First-principles data

## ordered In0.8Al0.2P in Imm2, No. 44, same cell size and shape as In4AlAs5
B3LYP results
calculated band gap: 1.31 eV
expt.: In0.8Al0.2P (P63mc): band gap = 1.8 eV (nanostructure, 300 K, broad cathodoluminescence peak assigned to the shell)

## Na7LiS4 in Pm
GGA-PBEsol results
formation energy: -1.08 eV per atom

## pyrite-type platinum dinitride, +2.4% (001) biaxial strain
GGA-PBEsol results
volume: 9.6 Å³ per atom

## SrAuO2 in C2/m, No. 12
r2SCAN+D4 results
formation energy: -1.71 eV per atom

## Hf6NiGe2 in P-62m, No. 189, uniaxially strained by +1% along [0001]
GGA-PBEsol results
volume: 18.5 Å³ per atom

## Ba3TiZr2O9 in P-3m1
HSE results
density: 6.236 g/cm³
mean distance to the nearest neighbour: 2.200 Å
lattice constant a: 5.821 Å
lattice constant c: 7.136 Å
mean distance from the Ti site to its 6 nearest neighbours: 1.984 Å

## HfSn2SSe5 in P3m1, No. 156
HSE results
calculated smallest direct gap: 1.722 eV

## K2Na2SnO4 in C2/m, No. 12
TASK results
remark: doubtful
hole mass (harmonic mean over directions): 2.393 m_e